Computed values

compound & space group & case & experiment & theory & result \\
\hline
Ca$_2$LaNbO$_6$ & R3 & 16 GPa & - & GGA-PBEsol & computed smallest direct gap 3.935 eV \\
Rb$_2$SF$_4$Cl$_2$ & I4/mmm & lattice fixed to that of Cs$_2$SF$_4$Cl$_2$ & - & HSE & computed smallest direct gap 3.204 eV \\
ordered PbS$_{0.8}$Te$_{0.2}$ & R$\bar{3}$m & - & - & HSE & computed smallest direct gap 0.899 eV \\
r-BN & - & +3% [11$\bar{2}$0] uniaxial strain, lateral dimensions fixed & BN (hexagonal (h-BN), P63/mmc): smallest direct gap 6.45 eV (film, doped, 300 K, photocurrent excitation spectroscopy) & TPSSh & computed smallest direct gap 5.572 eV \\
Sc$_2$InN$_3$ & Immm & -1.6% equibiaxial strain in (010) & - & TASK & computed smallest direct gap 2.729 eV \\
RbSbO$_2$ & C2/c & - & - & HSE & computed smallest direct gap 3.300 eV \\
Na$_2$ScSbS$_4$ & P2/m & - & - & DD-r2SCANH & computed smallest direct gap 2.560 eV \\
ringwoodite (Mg$_2$SiO$_4$) & - & -3.6% equibiaxial strain in (001), other strain components zero & unstrained Mg2SiO4 (forsterite, Pnma): band gap 8.7 eV (300 K, normal-incidence specular reflectance) & PBE0-1/3 & computed smallest direct gap 9.436 eV \\
ZrSe$_2$ & R$\bar{3}$m & - & ZrSe2 (P-3m1): smallest direct gap 1.61 eV & DD-RSH-CAM & computed smallest direct gap 1.847 eV \\
AuIrO$_2$ & P6$_3$/mmc & - & - & SG4 & computed smallest direct gap 1.164 eV \\
LiScIrSb & F$\bar{4}$3m & - & - & r²SCAN & computed smallest direct gap 1.265 eV \\
SnGe$_3$Si$_2$N$_8$ & R$\bar{3}$m & - & - & HSE & computed smallest direct gap 2.586 eV \\
CdSiP2 & I-42d & at 0.5 GPa & CdSiP2 (I-42d) at ambient pressure: smallest direct gap 2.71 eV (300 K, reflectance spectra) & GGA-PBEsol & computed smallest direct gap 1.230 eV \\
Cu$_2$InGaSe$_4$ & I$\bar{4}$ & under uniaxial strain of -1% in the [110] direction & - & HSE & computed smallest direct gap 1.069 eV \\
YScIn$_2$N$_4$ & C2/m & -2.4% equibiaxial strain in (001) & - & HSE & computed smallest direct gap 3.150 eV \\
AlBN$_2$ & Pmc2$_1$ & -1.2% equibiaxial strain in (100) & - & HSE & computed smallest direct gap 6.088 eV \\
Sc$_2$S$_2$O$_6$ClF & Pm & - & - & r2SCAN+D3(BJ) & computed smallest direct gap 4.242 eV \\
MgZn2Se2Te & Imm2 & - & - & r2SCAN0 & computed smallest direct gap 3.197 eV \\
BiSbOS$_2$ & P4/nmm & - & - & HSE06+D3(BJ) & computed smallest direct gap 0.507 eV \\
KLa$_2$NbO$_6$ & C2/m & +2% equibiaxial strain in (001) & - & BLYP & computed smallest direct gap 3.960 eV \\
Na3WO3F3 & R3 & +2.4% uniaxial strain along [0001] & - & r²SCAN & computed smallest direct gap 5.235 eV \\
In$_5$Ga$_2$P$_5$As$_2$ & R3m & -1.5% equibiaxial strain in (0001) & - & SCAN+rVV10 & computed smallest direct gap 0.390 eV \\
ZnSiN$_2$ & I$\bar{4}$2d & -1% equibiaxial strain in (001) & - & DD-r2SCANH & computed smallest direct gap 5.482 eV \\
CdZnSn$_2$SbP$_3$ & P1 & 8 GPa & - & revPBE0+SOC & computed smallest direct gap 1.839 eV \\
Ag$_2$GeS$_2$Te & Imm2 & - & - & HSE & computed smallest direct gap 0.965 eV; hole mass (harmonic mean over directions) 0.267 m_e \\
brookite (TiO$_2$) & - & under uniaxial strain of -0.8% in the [001] direction & unstrained TiO2 (brookite, Pbca): band gap 3.2 eV & DFT-LDA & computed smallest direct gap 2.206 eV \\
Cd$_2$Hg$_2$ZnS$_5$ & R3m & +1.5% equibiaxial strain in (0001), other strain components zero & - & HSE & computed smallest direct gap 1.122 eV; energy relative to the unstrained cell 4.604 meV/atom; mean in-plane stress, positive in tension 1.946 GPa \\
LiBeP & R-3m & - & - & r2SCANh & computed smallest direct gap 3.085 eV \\
rocksaline MgMoN$_2$ & - & - & - & HSE & computed smallest direct gap 2.366 eV \\
B$_2$NP & P3m1 & -1.5% equibiaxial strain in (11$\bar{2}$0) & - & LC-ωPBE & computed smallest direct gap 6.994 eV \\
chalcopyrite AgInS$_2$ & - & under uniaxial strain of +2% in the [100] direction & unstrained AgInS2 (chalcopyrite, I-42d): band gap 1.9 eV (298 K, low-temperature form) & HSE & computed smallest direct gap 1.512 eV; energy relative to the unstrained cell 0.897 meV/atom; uniaxial stress, positive in tension 0.590 GPa \\
Ga5Al3As8 & R3m & - & - & GGA-PBEsol & computed smallest direct gap 0.744 eV \\